Relaxed structures from a DFT study of Cr on Zr's site in ZrSiO4 (I41/amd)

They can include metastable forms and reference structures, such as a clean host or a free molecule. Learned potentials proposed many of the starting structures, and made any amorphous part.

A periodic cell (CrO64Si16Zr15, net moment 2 μB), relaxed in DD-RSH-CAM with forces of up to 0.14 eV/Å left:
96
Lattice="6.6226 -6.6226 5.988 6.6226 6.6226 5.988 -6.6226 -6.6226 5.988" pbc="T T T"
O -1.211 -1.658 2.665
O 1.211 -1.658 2.664
Si 0 -1.65 3.737
Zr 3.304 1.653 3.74
O 3.378 -2.859 4.176
O 3.359 -0.445 4.182
O 0 -2.847 4.833
O 0 -0.442 4.811
Zr 0.001 -4.958 5.242
Si 3.422 -1.654 5.261
O -4.508 -4.984 5.65
O -2.097 -4.963 5.665
O 2.097 -4.963 5.665
O 4.509 -4.985 5.651
O 2.105 1.657 5.656
O 4.522 1.661 5.662
O 2.189 -1.659 6.326
O 4.638 -1.652 6.357
Si -3.311 -4.971 6.735
Si 3.311 -4.971 6.735
Zr 0.001 -1.653 6.724
Si 3.312 1.659 6.737
Zr 6.623 4.987 6.726
Cr 6.623 -1.511 6.932
O 0 -6.166 7.142
O 6.623 -3.64 7.133
O 6.623 2.826 7.143
O 6.623 -6.113 7.159
O 0 -3.754 7.177
O 6.623 0.404 7.175
O -3.313 -6.177 7.818
O 3.314 -6.177 7.818
O -3.306 -3.763 7.813
O 3.307 -3.763 7.812
O 3.328 0.445 7.804
O 3.303 2.867 7.816
Zr -3.296 -8.276 8.246
Zr 3.295 -8.276 8.243
Si 0 -4.978 8.24
Si 6.623 -4.868 8.2
Zr 3.31 -1.656 8.217
Si 6.623 1.639 8.242
O -1.205 -1.657 8.639
O 1.206 -1.658 8.639
O 5.47 -1.605 8.581
O 7.775 -1.605 8.581
O -1.198 -8.232 8.66
O 1.199 -8.233 8.661
O -1.202 -5.009 9.325
O 1.202 -5.009 9.325
O 5.418 -4.917 9.296
O 7.828 -4.917 9.296
O 5.413 1.659 9.313
O 7.833 1.659 9.313
Zr 3.319 -4.969 9.727
Si 0 -1.671 9.727
Si 6.623 -1.632 9.73
Zr 3.296 1.652 9.731
Zr 9.95 1.652 9.733
Si 0 -8.343 9.763
O 3.333 -2.86 10.14
O 9.913 -2.86 10.14
O 3.342 -0.457 10.139
O 9.905 -0.457 10.139
O 3.246 -9.481 10.164
O 3.265 -7.069 10.17
O -0.001 -9.683 10.587
O 0 -2.888 10.797
O 6.623 -2.846 10.783
O 0.001 -0.477 10.818
O 6.623 -0.432 10.796
O 0 -7.231 10.97
Zr 0 -11.561 11.222
Zr 0 -5.003 11.238
Zr 6.624 -4.958 11.205
Si 3.32 -1.657 11.226
Si 9.926 -1.657 11.226
Si 3.202 -8.277 11.25
O 2.101 -4.961 11.65
O 4.519 -4.966 11.643
O 1.985 -8.275 12.346
O 4.435 -8.281 12.314
O 2.107 -1.657 12.296
O 4.525 -1.658 12.308
O 8.72 -1.658 12.308
O 11.14 -1.657 12.295
Si 3.311 -4.964 12.724
Zr 6.624 -1.647 12.748
O 6.623 -6.187 13.106
O 6.622 -3.764 13.153
O 3.295 -6.177 13.792
O 3.32 -3.757 13.804
Zr 3.313 -8.279 14.206
Si 6.623 -4.997 14.21
O 5.398 -5.054 15.26
O 7.848 -5.053 15.26

A periodic cell (CrO64Si16Zr15, charge -1, net moment 3 μB), relaxed in DD-RSH-CAM:
96
Lattice="6.6226 -6.6226 5.988 6.6226 6.6226 5.988 -6.6226 -6.6226 5.988" pbc="T T T"
O -1.21 -1.656 2.658
O 1.213 -1.656 2.659
Si 0.001 -1.657 3.729
Zr 3.318 1.656 3.741
O 3.341 -2.861 4.167
O 3.341 -0.451 4.166
O 0.002 -2.862 4.809
O 0.002 -0.45 4.808
Zr 0 -4.961 5.236
Si 3.375 -1.656 5.26
O -4.514 -4.968 5.652
O -2.101 -4.965 5.662
O 2.101 -4.964 5.661
O 4.514 -4.969 5.651
O 2.101 1.651 5.661
O 4.515 1.656 5.651
O 2.128 -1.657 6.31
O 4.555 -1.657 6.356
Si -3.314 -4.968 6.733
Si 3.314 -4.967 6.733
Zr 0 -1.656 6.726
Si 3.314 1.654 6.732
Zr 6.623 4.965 6.715
O 0 -3.75 7.139
Cr 6.606 -1.656 7.125
O 0 -6.161 7.16
O 6.623 -6.14 7.157
O 6.618 -3.691 7.175
O 6.617 0.378 7.176
O 6.623 2.827 7.157
O -3.315 -6.177 7.81
O 3.315 -6.176 7.809
O -3.315 -3.764 7.81
O 3.316 -3.762 7.81
O 3.317 0.449 7.809
O 3.314 2.864 7.808
Zr -3.297 -8.28 8.236
Zr 3.3 -8.28 8.235
Si 0 -4.949 8.231
Si 6.622 -4.923 8.223
Zr 3.316 -1.656 8.206
Si 6.622 1.611 8.224
O -1.206 -8.278 8.618
O 1.209 -8.278 8.618
O -1.206 -1.657 8.641
O 1.206 -1.657 8.642
O 5.422 -1.657 8.704
O 7.821 -1.657 8.699
O -1.22 -4.927 9.287
O 1.221 -4.927 9.286
O 5.416 -4.949 9.313
O 7.829 -4.947 9.312
O 5.415 1.636 9.313
O 7.83 1.634 9.312
Si 0.001 -8.28 9.728
Zr 3.304 -4.968 9.73
Si -0.001 -1.657 9.731
Zr 3.305 1.654 9.726
Zr 9.941 1.653 9.726
Si 6.625 -1.656 9.789
O 3.315 -2.865 10.146
O 9.928 -2.866 10.145
O 3.315 -0.448 10.146
O 9.929 -0.447 10.146
O 3.287 -9.484 10.153
O 3.287 -7.074 10.152
O 0.001 -9.576 10.647
O 0.001 -6.984 10.649
O 0 -2.866 10.808
O 6.624 -2.87 10.84
O 0 -0.449 10.809
O 6.623 -0.443 10.84
Zr 0 -11.513 11.219
Si 3.256 -8.279 11.246
Zr 0 -5.046 11.222
Zr 6.623 -4.974 11.227
Si 3.309 -1.657 11.22
Si 9.936 -1.657 11.219
O 2.108 -4.968 11.64
O 4.522 -4.97 11.65
O 2.079 -8.28 12.343
O 4.503 -8.279 12.296
O 2.103 -1.656 12.298
O 4.518 -1.656 12.295
O 8.728 -1.656 12.295
O 11.142 -1.656 12.297
Si 3.309 -4.968 12.721
Zr 6.624 -1.657 12.756
O 6.623 -6.186 13.128
O 6.623 -3.774 13.15
O 3.308 -6.173 13.797
O 3.308 -3.758 13.797
Zr 3.301 -8.278 14.189
Si 6.623 -4.986 14.219
O 5.402 -5.01 15.274
O 7.844 -5.01 15.274

A periodic cell (CrO64Si16Zr15, charge -2, net moment 4 μB), relaxed in DD-RSH-CAM with forces of up to 0.10 eV/Å left:
96
Lattice="6.6226 -6.6226 5.988 6.6226 6.6226 5.988 -6.6226 -6.6226 5.988" pbc="T T T"
O -1.215 -1.657 2.677
O 1.215 -1.657 2.677
Si 0 -1.657 3.742
Zr 3.318 1.661 3.742
O 3.325 -2.863 4.165
O 3.325 -0.45 4.165
O 0 -2.871 4.808
O 0 -0.442 4.808
Zr 0.001 -4.974 5.237
Si 3.329 -1.656 5.259
O -4.51 -4.97 5.654
O -2.1 -4.965 5.664
O 2.1 -4.965 5.665
O 4.511 -4.97 5.654
O 2.1 1.652 5.665
O 4.511 1.657 5.654
O 2.078 -1.656 6.288
O 4.492 -1.656 6.362
Si -3.312 -4.967 6.736
Si 3.313 -4.967 6.736
Zr 0.001 -1.656 6.746
Cr 6.623 -1.657 6.725
Si 3.312 1.654 6.736
Zr 6.623 4.967 6.726
O 0 -3.759 7.144
O 6.623 -3.792 7.109
O 6.623 0.48 7.109
O 0 -6.167 7.166
O 6.623 -6.204 7.184
O 6.623 2.89 7.184
O -3.314 -6.179 7.807
O 3.314 -6.18 7.807
O -3.309 -3.769 7.817
O 3.31 -3.769 7.817
O 3.31 0.456 7.818
O 3.315 2.866 7.807
Zr -3.305 -8.279 8.236
Zr 3.306 -8.279 8.236
Si 0 -4.955 8.235
Si 6.623 -4.953 8.214
Zr 3.368 -1.657 8.224
Si 6.623 1.64 8.214
O -1.211 -8.28 8.608
O 1.211 -8.28 8.608
O -1.209 -1.657 8.65
O 1.21 -1.657 8.65
O 5.328 -1.657 8.83
O 7.918 -1.656 8.83
O 5.417 -4.955 9.307
O 7.83 -4.956 9.307
O -1.222 -4.93 9.287
O 1.223 -4.93 9.287
O 5.416 1.643 9.308
O 7.829 1.643 9.307
Si 0 -8.279 9.703
Zr 3.306 -4.962 9.728
Si 0 -1.657 9.73
Zr 3.305 1.649 9.73
Zr 9.941 1.649 9.732
Si 6.623 -1.657 9.755
O 3.298 -9.485 10.153
O 3.298 -7.073 10.153
O 3.274 -2.879 10.172
O 9.973 -2.879 10.172
O 3.274 -0.434 10.172
O 9.973 -0.434 10.172
O 0 -9.573 10.631
O 0 -6.985 10.63
O 0 -2.866 10.809
O 0 -0.447 10.809
O 6.622 -2.868 10.851
O 6.622 -0.445 10.851
Zr -0.001 -11.535 11.236
Si 3.295 -8.279 11.247
Zr 0 -5.023 11.233
Zr 6.623 -4.962 11.223
Si 3.298 -1.656 11.225
Si 9.947 -1.656 11.224
O 2.113 -4.966 11.642
O 4.522 -4.971 11.653
O 2.132 -8.279 12.35
O 4.545 -8.279 12.277
O 2.103 -1.657 12.316
O 4.51 -1.657 12.293
O 8.735 -1.657 12.293
O 11.143 -1.657 12.315
Si 3.311 -4.969 12.724
Zr 6.623 -1.656 12.723
O 6.623 -6.176 13.132
O 6.623 -3.769 13.154
O 3.313 -6.167 13.806
O 3.308 -3.757 13.796
Zr 3.254 -8.28 14.214
Si 6.623 -4.981 14.223
O 5.401 -5.005 15.275
O 7.845 -5.005 15.276

A periodic cell (CrO64Si16Zr15, charge -4), relaxed in DD-RSH-CAM:
96
Lattice="6.6226 -6.6226 5.988 6.6226 6.6226 5.988 -6.6226 -6.6226 5.988" pbc="T T T"
O -1.192 -1.648 2.686
O 1.219 -1.643 2.674
Zr 3.313 1.653 3.75
Si 0.017 -1.649 3.751
O 3.306 -2.861 4.169
O 3.31 -0.454 4.182
O 0.016 -2.865 4.806
O 0.019 -0.442 4.821
Zr 0.005 -4.975 5.234
Si 3.308 -1.663 5.265
O -4.517 -4.97 5.684
O -2.103 -4.952 5.665
O 2.107 -4.96 5.686
O 4.521 -4.955 5.664
O 2.107 1.659 5.685
O 4.518 1.655 5.665
O 2.066 -1.668 6.301
O 4.476 -1.658 6.359
Cr 6.615 -1.692 6.646
Si -3.304 -4.959 6.742
Si 3.323 -4.955 6.744
Zr 0 -1.665 6.75
Si 3.322 1.654 6.748
Zr 6.618 4.96 6.741
O 6.614 -3.781 7.13
O 6.613 0.457 7.114
O -0.027 -6.167 7.168
O 6.608 -6.193 7.18
O -0.009 -3.753 7.168
O 6.608 2.873 7.193
O -3.299 -6.172 7.808
O 3.328 -6.168 7.803
O -3.296 -3.76 7.822
O 3.316 -3.756 7.821
O 3.306 0.446 7.813
O 3.337 2.859 7.821
Zr -3.301 -8.278 8.246
Si -0.012 -4.962 8.24
Si 6.615 -4.953 8.222
Zr 3.375 -1.655 8.24
Si 6.615 1.617 8.219
Zr 3.313 -8.275 8.253
O -1.207 -8.284 8.637
O 1.208 -8.265 8.613
O -1.215 -1.657 8.673
O 1.202 -1.651 8.656
O 5.337 -1.662 8.833
O 7.912 -1.644 8.819
O 1.205 -4.95 9.292
O 5.419 -4.963 9.319
O 7.828 -4.961 9.3
O -1.222 -4.943 9.306
O 5.423 1.614 9.319
O 7.827 1.63 9.294
Si 0.01 -8.271 9.71
Zr 3.303 -4.972 9.733
Si 0.001 -1.658 9.741
Zr 3.305 1.644 9.74
Zr 9.93 1.644 9.745
Si 6.63 -1.655 9.758
O 3.29 -9.488 10.157
O 3.298 -7.082 10.173
O 3.259 -2.88 10.174
O 9.958 -2.881 10.177
O 3.26 -0.452 10.184
O 9.959 -0.447 10.189
O 0.019 -9.532 10.689
O 0.009 -6.999 10.669
O 0.004 -2.873 10.811
O 6.637 -2.872 10.845
O 0.01 -0.454 10.822
O 6.639 -0.457 10.864
Zr 0.005 -11.54 11.242
Zr 0.003 -5.022 11.245
Zr 6.626 -4.959 11.229
Si 3.282 -1.669 11.233
Si 9.941 -1.667 11.237
Si 3.304 -8.29 11.251
O 2.109 -4.96 11.668
O 4.525 -4.967 11.657
O 4.561 -8.286 12.271
O 2.086 -1.673 12.324
O 4.495 -1.668 12.296
O 8.736 -1.679 12.31
O 11.148 -1.664 12.308
O 2.152 -8.292 12.361
Si 3.32 -4.968 12.733
Zr 6.62 -1.663 12.727
O 6.609 -6.189 13.148
O 6.606 -3.779 13.17
O 3.332 -6.175 13.802
O 3.327 -3.762 13.807
Zr 3.247 -8.278 14.227
Si 6.612 -4.991 14.233
O 5.408 -5.003 15.303
O 7.83 -5.004 15.283

A periodic cell (CrO64Si16Zr15, charge -4, net moment 6 μB), relaxed in DD-RSH-CAM with forces of up to 0.14 eV/Å left:
96
Lattice="6.6226 -6.6226 5.988 6.6226 6.6226 5.988 -6.6226 -6.6226 5.988" pbc="T T T"
O -1.128 -1.659 2.675
O 1.26 -1.65 2.701
Zr 3.316 1.648 3.739
Si 0.04 -1.658 3.756
O 3.327 -2.779 4.163
O 3.327 -0.398 4.196
O 0.014 -2.865 4.833
O 0.02 -0.441 4.822
Zr 0.015 -4.98 5.227
Si 3.334 -1.62 5.27
O -4.52 -4.977 5.667
O -2.093 -4.968 5.677
O 4.524 -4.956 5.702
O 2.074 -4.946 5.715
O 2.095 1.633 5.669
O 4.51 1.64 5.659
O 2.084 -1.64 6.305
O 4.502 -1.642 6.372
Si -3.314 -4.971 6.736
Cr 6.621 -1.658 6.7
Si 3.309 1.614 6.742
Si 3.307 -4.93 6.754
Zr 0.009 -1.662 6.755
Zr 6.607 4.965 6.755
O 6.622 -3.795 7.121
O 6.602 0.484 7.112
O -0.014 -6.164 7.171
O 6.63 -6.206 7.189
O -0.001 -3.751 7.161
O 6.612 2.883 7.178
O -3.314 -6.182 7.809
O -3.308 -3.771 7.816
O 3.306 -3.716 7.824
O 3.305 0.402 7.805
O 3.315 2.781 7.826
O 3.313 -6.095 7.851
Zr 3.312 -8.288 8.25
Si -0.002 -4.955 8.236
Si 6.623 -4.957 8.215
Zr 3.373 -1.651 8.247
Si 6.585 1.641 8.22
Zr -3.307 -8.301 8.252
O -1.253 -8.277 8.624
O 1.126 -8.28 8.596
O -1.197 -1.671 8.658
O 1.211 -1.658 8.665
O 7.907 -1.676 8.84
O 5.328 -1.657 8.851
O 5.425 -4.951 9.316
O 7.828 -4.961 9.31
O -1.222 -4.934 9.289
O 1.212 -4.929 9.296
O 5.372 1.633 9.305
O 7.743 1.643 9.33
Si -0.036 -8.281 9.706
Zr 3.304 -4.981 9.72
Si 0.003 -1.662 9.745
Zr 3.304 1.668 9.729
Zr 9.94 1.652 9.735
Si 6.623 -1.663 9.772
O 9.99 -0.525 10.149
O 3.298 -9.506 10.219
O 3.298 -7.051 10.219
O 3.273 -2.883 10.189
O 9.968 -2.937 10.184
O 3.273 -0.436 10.185
O -0.025 -6.988 10.643
O -0.009 -9.562 10.655
O 0.002 -2.881 10.81
O 0.01 -0.455 10.821
O 6.621 -2.883 10.855
O 6.621 -0.451 10.862
Zr -0.021 -11.541 11.225
Zr -0.007 -5.024 11.241
Zr 6.627 -4.964 11.23
Si 3.297 -1.658 11.239
Si 9.952 -1.699 11.226
Si 3.295 -8.279 11.276
O 2.103 -4.966 11.637
O 4.53 -4.973 11.647
O 4.554 -8.282 12.3
O 2.094 -1.658 12.318
O 4.517 -1.657 12.294
O 8.718 -1.681 12.261
O 11.168 -1.685 12.286
O 2.123 -8.282 12.371
Si 3.309 -4.971 12.713
Zr 6.639 -1.658 12.747
O 6.644 -6.185 13.134
O 6.628 -3.785 13.147
O 3.308 -3.74 13.749
O 3.316 -6.187 13.76
Zr 3.251 -8.264 14.244
Si 6.658 -4.989 14.228
O 5.485 -5.025 15.298
O 7.885 -5.008 15.272

A periodic cell (CrO64Si16Zr15, charge -4, net moment 2 μB), relaxed in DD-RSH-CAM:
96
Lattice="6.6226 -6.6226 5.988 6.6226 6.6226 5.988 -6.6226 -6.6226 5.988" pbc="T T T"
O 1.21 -1.664 2.678
O -1.21 -1.649 2.678
Si 0 -1.657 3.743
Zr 3.318 1.661 3.742
O 3.324 -2.912 4.187
O 3.324 -0.538 4.155
O 0.008 -2.866 4.808
O -0.007 -0.448 4.808
Zr -0.012 -4.973 5.213
Si 3.327 -1.694 5.268
O -4.531 -4.974 5.688
O -2.072 -4.967 5.701
O 2.094 -4.966 5.673
O 4.517 -4.973 5.663
O 2.072 1.654 5.701
O 4.531 1.661 5.688
O 2.074 -1.676 6.298
O 4.492 -1.675 6.368
Si -3.309 -4.971 6.736
Si 3.313 -4.967 6.736
Zr 0 -1.656 6.741
Cr 6.623 -1.657 6.719
Si 3.309 1.657 6.736
Zr 6.623 4.966 6.731
O 0.024 -3.753 7.134
O 6.604 -3.794 7.102
O 6.641 0.482 7.102
O 0.02 -6.17 7.161
O 6.604 -6.211 7.175
O 6.642 2.899 7.176
O -3.312 -6.208 7.772
O 3.313 -6.186 7.799
O 3.307 -3.763 7.809
O -3.307 -3.749 7.784
O 3.307 0.435 7.784
O 3.313 2.894 7.772
Si 0.038 -4.95 8.225
Si 6.585 -4.956 8.204
Zr 3.37 -1.642 8.248
Si 6.661 1.644 8.204
Zr -3.307 -8.267 8.259
Zr 3.307 -8.292 8.259
O -1.208 -8.282 8.604
O 1.208 -8.275 8.603
O 1.204 -1.668 8.648
O -1.203 -1.645 8.647
O 5.336 -1.671 8.831
O 7.911 -1.642 8.832
O 5.367 -4.958 9.285
O 7.741 -4.958 9.318
O -1.134 -4.913 9.298
O 1.269 -4.935 9.266
O 5.505 1.644 9.318
O 7.879 1.644 9.285
Si 0 -8.279 9.698
Zr 3.307 -4.963 9.73
Si 0 -1.657 9.729
Zr 3.305 1.649 9.73
Zr 9.939 1.65 9.73
Si 6.623 -1.657 9.76
O 3.299 -9.397 10.143
O 3.299 -7.023 10.176
O 3.278 -2.925 10.193
O 9.991 -2.79 10.162
O 3.256 -0.522 10.162
O 9.968 -0.387 10.194
O -0.014 -9.566 10.629
O 0.015 -6.994 10.63
O 0.011 -2.86 10.811
O -0.011 -0.453 10.811
O 6.619 -2.865 10.855
O 6.626 -0.449 10.855
Zr 0.015 -11.535 11.213
Zr -0.015 -5.024 11.213
Zr 6.635 -4.963 11.201
Si 3.294 -1.694 11.235
Si 9.952 -1.619 11.235
Si 3.297 -8.241 11.256
O 2.106 -4.961 11.651
O 4.529 -4.969 11.661
O 4.55 -8.26 12.286
O 2.097 -1.68 12.326
O 4.514 -1.676 12.298
O 8.732 -1.638 12.298
O 11.149 -1.633 12.326
O 2.131 -8.261 12.356
Si 3.311 -4.969 12.724
Zr 6.623 -1.656 12.723
O 6.6 -6.182 13.122
O 6.604 -3.765 13.149
O 3.316 -6.173 13.797
O 3.31 -3.751 13.788
Zr 3.253 -8.295 14.236
Si 6.586 -4.985 14.213
O 5.354 -5.001 15.254
O 7.757 -5.023 15.286

A periodic cell (CrO64Si16Zr15, charge +2), relaxed in HSE06 with forces of up to 0.15 eV/Å left:
96
Lattice="6.6226 -6.6226 5.988 6.6226 6.6226 5.988 -6.6226 -6.6226 5.988" pbc="T T T"
O -1.213 -1.654 2.664
O 1.213 -1.654 2.664
Si 0 -1.643 3.744
Zr 3.297 1.638 3.731
O 3.391 -2.872 4.176
O 3.376 -0.445 4.183
O 0 -2.859 4.827
O 0 -0.428 4.819
Zr 0 -4.956 5.273
Si 3.438 -1.661 5.264
O 2.116 1.651 5.643
O -4.535 -4.991 5.659
O -2.098 -4.969 5.657
O 2.099 -4.969 5.657
O 4.535 -4.992 5.659
O 4.575 1.609 5.705
O 2.195 -1.659 6.326
O 4.68 -1.683 6.361
Si -3.315 -4.978 6.736
Si 3.316 -4.978 6.736
Zr 0 -1.644 6.714
Si 3.315 1.644 6.743
Zr 6.623 4.986 6.752
Cr 6.622 -1.623 6.97
O 0 -6.168 7.142
O 6.623 -3.613 7.077
O 6.623 2.834 7.127
O 6.623 -6.099 7.15
O 0 -3.738 7.164
O 6.623 0.358 7.233
O -3.323 -6.19 7.821
O 3.324 -6.19 7.821
O -3.308 -3.761 7.813
O 3.309 -3.762 7.813
O 3.317 0.43 7.82
O 3.304 2.865 7.816
Zr -3.309 -8.283 8.238
Zr 3.308 -8.283 8.238
Si 0.001 -4.964 8.226
Si 6.623 -4.843 8.197
Zr 3.291 -1.67 8.23
Si 6.623 1.731 8.286
O -1.212 -8.217 8.637
O 1.211 -8.216 8.638
O -1.21 -1.655 8.632
O 1.21 -1.655 8.632
O 5.469 -1.636 8.587
O 7.777 -1.636 8.587
O -1.204 -4.994 9.321
O 1.205 -4.994 9.321
O 5.414 -4.891 9.284
O 7.833 -4.891 9.285
O 5.395 1.662 9.3
O 7.851 1.662 9.3
Si -0.001 -8.208 9.692
Zr 3.327 -4.984 9.719
Si 0 -1.674 9.712
Si 6.623 -1.635 9.748
Zr 3.29 1.653 9.738
Zr 9.956 1.653 9.739
O 3.305 -2.882 10.146
O 9.941 -2.882 10.146
O 3.332 -0.458 10.138
O 9.915 -0.458 10.138
O 3.231 -9.495 10.164
O 3.247 -7.068 10.172
O -0.011 -9.625 10.557
O 0 -2.886 10.793
O 6.623 -2.85 10.798
O 0 -0.473 10.813
O 6.623 -0.416 10.793
O 0.001 -7.212 10.958
Zr 0.001 -11.684 11.227
Zr 6.623 -4.953 11.215
Zr 0.001 -4.937 11.169
Si 3.308 -1.666 11.228
Si 9.938 -1.665 11.228
Si 3.185 -8.284 11.251
O 4.508 -4.971 11.631
O 2.049 -5.013 11.693
O 1.942 -8.307 12.348
O 4.427 -8.282 12.314
O 2.082 -1.66 12.298
O 4.525 -1.664 12.304
O 8.721 -1.663 12.304
O 11.164 -1.66 12.298
Si 3.309 -4.978 12.73
Zr 6.623 -1.647 12.715
O 6.622 -6.184 13.127
O 6.625 -3.744 13.14
O 3.308 -6.192 13.808
O 3.319 -3.757 13.804
Zr 3.332 -8.293 14.218
Si 6.625 -4.969 14.202
O 5.418 -4.98 15.295
O 7.831 -4.988 15.295

A periodic cell (CrO64Si16Zr15, charge +1, net moment 1 μB), relaxed in HSE06 with forces of up to 0.17 eV/Å left:
96
Lattice="6.6226 -6.6226 5.988 6.6226 6.6226 5.988 -6.6226 -6.6226 5.988" pbc="T T T"
O -1.196 -1.655 2.644
O 1.228 -1.656 2.667
Si 0.009 -1.658 3.737
Zr 3.309 1.653 3.744
O 3.379 -2.861 4.191
O 3.376 -0.441 4.188
O -0.007 -2.873 4.815
O -0.005 -0.444 4.816
Zr 0 -4.969 5.225
Si 3.425 -1.65 5.284
O -4.526 -4.95 5.662
O -2.092 -4.97 5.657
O 2.09 -4.957 5.651
O 4.521 -4.967 5.662
O 2.092 1.648 5.655
O 4.525 1.669 5.655
O 2.15 -1.65 6.314
O 4.634 -1.647 6.404
Cr 6.753 -1.656 6.523
Si -3.309 -4.962 6.737
Si 3.302 -4.96 6.736
Zr -0.019 -1.658 6.722
Si 3.309 1.66 6.732
Zr 6.629 4.969 6.746
O 6.625 -6.102 7.145
O 6.624 -3.627 7.111
O 6.607 0.307 7.119
O 6.625 2.785 7.142
O 0.008 -6.18 7.153
O -0.006 -3.744 7.16
O -3.312 -6.179 7.821
O 3.317 -6.179 7.813
O -3.308 -3.741 7.81
O 3.276 -3.749 7.819
O 3.294 0.444 7.812
O 3.314 2.876 7.81
Zr 3.331 -8.278 8.222
Si 0.003 -4.965 8.233
Si 6.628 -4.857 8.207
Zr 3.213 -1.641 8.214
Si 6.626 1.544 8.207
Zr -3.301 -8.274 8.256
O 7.648 -1.644 8.496
O 1.17 -1.661 8.645
O -1.194 -8.274 8.673
O 1.233 -8.279 8.663
O -1.251 -1.653 8.655
O 5.227 -1.821 8.928
O -1.207 -4.986 9.32
O 1.213 -4.976 9.32
O 5.413 -4.902 9.291
O 7.84 -4.919 9.292
O 5.411 1.582 9.291
O 7.839 1.611 9.29
Si 0.024 -8.277 9.726
Zr 3.317 -4.972 9.724
Si -0.04 -1.655 9.737
Zr 3.313 1.661 9.728
Zr 9.93 1.667 9.731
Si 6.654 -1.674 9.765
O 3.313 -9.488 10.145
O 3.313 -7.058 10.144
O 9.878 -2.856 10.131
O 3.342 -2.841 10.149
O 9.882 -0.445 10.13
O 3.257 -0.418 10.157
O -0.012 -2.869 10.818
O 6.694 -2.878 10.828
O -0.011 -0.443 10.818
O 6.666 -0.447 10.804
O 0.035 -9.434 10.876
O 0.045 -7.117 10.874
Zr -0.002 -11.596 11.241
Si 3.287 -8.274 11.217
Zr 0 -4.961 11.236
Zr 6.627 -4.978 11.22
Si 9.924 -1.65 11.223
Si 3.313 -1.621 11.241
O 2.104 -4.952 11.641
O 4.535 -4.957 11.641
O 2.05 -8.276 12.293
O 4.485 -8.273 12.315
O 2.093 -1.659 12.309
O 11.157 -1.653 12.283
O 4.539 -1.633 12.306
O 8.726 -1.647 12.32
Si 3.318 -4.955 12.722
Zr 6.638 -1.653 12.737
O 6.62 -3.752 13.148
O 6.622 -6.189 13.152
O 3.312 -6.179 13.791
O 3.321 -3.742 13.809
Zr 3.285 -8.27 14.212
Si 6.62 -4.966 14.226
O 5.411 -4.95 15.313
O 7.831 -4.941 15.311

A periodic cell (CrO64Si16Zr15, charge -1, net moment 3 μB), relaxed in HSE06:
96
Lattice="6.6226 -6.6226 5.988 6.6226 6.6226 5.988 -6.6226 -6.6226 5.988" pbc="T T T"
O -1.214 -1.654 2.676
O 1.213 -1.654 2.677
Zr 3.31 1.662 3.745
Si -0.001 -1.655 3.757
O 3.33 -2.869 4.161
O 3.332 -0.442 4.162
O -0.001 -2.874 4.827
O -0.001 -0.435 4.826
Zr -0.001 -4.98 5.237
Si 3.359 -1.656 5.252
O -4.525 -4.959 5.665
O -2.095 -4.965 5.663
O 2.094 -4.963 5.663
O 4.523 -4.96 5.663
O 2.093 1.651 5.663
O 4.522 1.65 5.663
O 2.129 -1.655 6.315
O 4.595 -1.66 6.307
Cr 6.622 -1.671 6.351
Si -3.311 -4.964 6.741
Si 3.31 -4.964 6.74
Si 3.309 1.652 6.741
Zr -0.001 -1.655 6.755
Zr 6.622 4.967 6.75
O 6.621 -3.699 7.117
O 6.621 0.398 7.118
O 0 -6.182 7.165
O 6.622 -6.151 7.165
O -0.001 -3.753 7.163
O 6.621 2.848 7.168
O -3.316 -6.185 7.812
O 3.315 -6.185 7.812
O -3.305 -3.756 7.823
O 3.304 -3.757 7.822
O 3.305 0.445 7.823
O 3.313 2.873 7.811
Zr -3.318 -8.278 8.236
Zr 3.318 -8.278 8.238
Si -0.001 -4.966 8.241
Si 6.622 -4.891 8.212
Zr 3.38 -1.657 8.242
Si 6.622 1.587 8.213
O -1.221 -8.277 8.622
O 1.22 -8.278 8.622
O -1.217 -1.656 8.653
O 1.214 -1.656 8.652
O 5.316 -1.655 8.809
O 7.925 -1.655 8.806
O -1.217 -4.975 9.317
O 1.215 -4.975 9.316
O 5.409 -4.933 9.305
O 7.835 -4.933 9.305
O 5.409 1.627 9.307
O 7.834 1.628 9.307
Si -0.001 -8.276 9.674
Zr 3.31 -4.96 9.734
Si -0.001 -1.657 9.731
Si 6.622 -1.654 9.724
Zr 3.311 1.651 9.734
Zr 9.932 1.65 9.732
O 3.292 -9.492 10.149
O 3.289 -7.064 10.15
O 3.261 -2.885 10.176
O 9.981 -2.884 10.175
O 3.26 -0.426 10.176
O 9.982 -0.426 10.175
O -0.002 -9.487 10.761
O -0.001 -7.072 10.765
O -0.001 -2.87 10.822
O 6.623 -2.869 10.836
O -0.001 -0.442 10.821
O 6.622 -0.44 10.836
Si 3.263 -8.279 11.24
Zr 6.622 -4.952 11.223
Si 3.29 -1.655 11.23
Si 9.953 -1.655 11.23
Zr 0 -11.585 11.254
Zr 0 -4.977 11.259
O 2.098 -4.973 11.652
O 4.528 -4.971 11.651
O 2.026 -8.284 12.294
O 4.492 -8.277 12.303
O 2.085 -1.655 12.324
O 4.512 -1.655 12.299
O 8.732 -1.655 12.3
O 11.159 -1.655 12.323
Si 3.312 -4.97 12.729
Zr 6.621 -1.654 12.69
O 6.622 -6.181 13.15
O 6.621 -3.751 13.152
O 3.316 -6.178 13.81
O 3.308 -3.749 13.799
Zr 3.24 -8.279 14.229
Si 6.622 -4.967 14.228
O 5.407 -4.96 15.305
O 7.837 -4.959 15.304
